First-principles data

compound, space group, case, measured, theory, remark, result
La2Al3LuO9, P3m1, -, -, PBEsol, -, computed band gap 2.45 eV
Ga4TeSe3, Cm, "+2.4% uniaxial strain along [010], other dimensions held", -, r2SCAN+D3(BJ), -, directionally averaged hole effective mass (harmonic mean) 0.305 m_0; ΔE vs. the undeformed cell 4.034 meV atom⁻¹; uniaxial stress σ (positive in tension) 2.127 GPa
TiFe4Al8, I4/mmm, pressurized to 5 GPa, -, PBEsol, -, computed band gap 0.00 eV
alpha-AgSbS2, C2/c, -2.4% biaxial strain in the (100) plane, "AgSbS2 (C2/c): a = 12.859, c = 13.227 Å (295 K, powder XRD, on the paper's own axes); unstrained AgSbS2 (miargyrite, C2/c): density = 5.26 g/cm³", r2SCAN, -, a 13.08 Å; lattice constant b 4.504 Å; lattice parameter c 12.95 Å; density ρ 5.164 g/cm3; ⟨d_NN⟩ 2.457 Å; minimum first-shell coordination distance d_min of S 2.386 Å
NiAg5, Cmmm, -, -, EAM (force field), without LO-TO splitting, top zone-centre optical mode 187 cm⁻¹
In5BN5Sb, Cm, -, -, SevenNet-0 (machine-learned potential), without LO-TO splitting, top zone-centre optical mode 826 cm⁻¹
Ca2SSe, I-42d, -, -, PET-OMat-S (machine-learned potential), -, "elastic constant C44 9.35 GPa; Voigt-Reuss-Hill Poisson ratio ν_VRH 0.434; speed of sound (longitudinal, polycrystalline) 4.261 km s⁻¹; speed of sound (shear waves, polycrystal) 1.454 km s⁻¹; elastic Debye temperature θ_D 152.7 K"
SrSbVO5, P-1, -, -, r2SCAN, -, volume 15.7 Å³/atom
Al3NO7, R3m, -, -, PBEsol, -, "elastic constant C33 229.4 GPa; elastic constant C44 61.30 GPa; Voigt-Reuss-Hill Poisson ratio ν_VRH 0.289; speed of sound (longitudinal, polycrystalline) 8.394 km s⁻¹; speed of sound (shear waves, polycrystal) 4.570 km s⁻¹; elastic Debye temperature θ_D 696.9 K"
Hf3Ge4, Cmcm, -, -, MACE-MPA-0 (machine-learned potential), without LO-TO splitting, top zone-centre optical mode 227 cm⁻¹
Ti3Ru4Ni2Al3, P-3m1, -, -, PBEsol, -, volume 13.3 Å³/atom
NaBrF2, R-3m, -2.4% biaxial strain in the (0001) plane, -, rSCAN, -, volume 17.4 Å³/atom
HfTe5, Cmcm, "+3% uniaxial strain along [001], other dimensions held", -, rev-vdW-DF2, -, uniaxial stress σ (positive in tension) 1.907 GPa
SiSn, P-3m1, +1% uniaxial strain along [11-20], -, evGW@r2SCAN, doubtful, computed lowest direct band-gap energy E_dir 0.740 eV
C6H4BrNO, P21, at 8 GPa, -, B3LYP, -, computed band gap 2.63 eV
Sr2Cu3O5, Cmmm, (010) in-plane biaxial strain of +2%, -, r2SCAN, -, density of electronic states g(E) within roughly 0.2 eV on either side of the Fermi level 0.316 states/eV per atom; ΔE vs. the undeformed cell 5.254 meV atom⁻¹; mean biaxial stress (tension positive) 3.152 GPa
SrCaAu2Si2, P-3m1, -, -, PET-OMat-S (machine-learned potential), -, volume 23.6 Å³/atom
Nb4Pd4Si3Ge, Pm, "uniaxial ε_[010] = -3.6%, ε_⊥ = 0", -, r2SCAN, -, ⟨d_NN⟩ 2.481 Å; minimum first-shell coordination distance d_min of Pd 2.362 Å; longest Pd bond length in the first coordination shell 3.135 Å
B2PSb, R3m, -, -, HSE06, -, computed lowest direct band-gap energy E_dir 1.766 eV
C2Cl2FNS, P212121, +3.6% biaxial strain in the (001) plane, "unstrained C2Cl2FNS (P212121): volume = 20.56 Å³/atom (193 K, diffraction)", rVV10, -, volume 20.0 Å³/atom
C10H14N4NiO10, P-1, pressurized to 6 GPa, -, r2SCAN+rVV10, -, conduction-band effective mass 3.79 m_0
bismuth triselenide, C2/m, pressurized to 3 GPa, Bi2Se3 (R-3m) at ambient pressure: volume = 28.38 Å³/atom (diffraction), vdW-DF2, -, volume 29.9 Å³/atom
PdNiSn2, P4mm, -, -, LAK, -, density of electronic states g(E) within roughly 0.2 eV on either side of the Fermi level 0.337 states/eV per atom; average Fermi velocity 6.744 10⁵ m/s
YI3, -, "sheet, on the lattice of NpI3", -, EV93, -, computed band gap 2.24 eV
TaAs2PO10, Fmmm, at 8 GPa, -, HSE06@PBE, -, computed band gap 3.17 eV
TiIr4Cu, F-43m, -, -, r2SCAN-L, -, density of electronic states g(E) within roughly 0.2 eV on either side of the Fermi level 1.211 states/eV per atom
Ca2ZrPt7P3, I-4m2, -, -, HSE06, -, density of electronic states g(E) within roughly 0.4 eV on either side of the Fermi level 0.264 states/eV per atom
NaCa3Ta2O9, P-3m1, with the lattice vectors of NaBa3Ta2O9, -, LDA, -, computed band gap 0.00 eV
Sr3In3Ge2NbO14, P321, -, -, HSE06, -, computed lowest direct band-gap energy E_dir 4.412 eV
AuCu3Sn4, C2/m, -, -, PET-MAD-S 1.6 (machine-learned potential), -, ΔE_f -0.02 eV per atom
VNi7Ge2, I4/mmm, -, -, PBEsol+DMFT, -, largest screened d-shell local moment in the paramagnetic phase 0.274 μ_B; largest instantaneous d-electron local moment 1.912 μ_B; quasiparticle mass enhancement 1.321
orthorhombic tin(II) selenide, Pnma, under +2.25% shear between [010] and [001], -, r2SCAN+rVV10, -, ⟨d_NN⟩ 2.756 Å; minimum first-shell coordination distance d_min of Sn 2.756 Å; longest Sn bond length in the first coordination shell 2.780 Å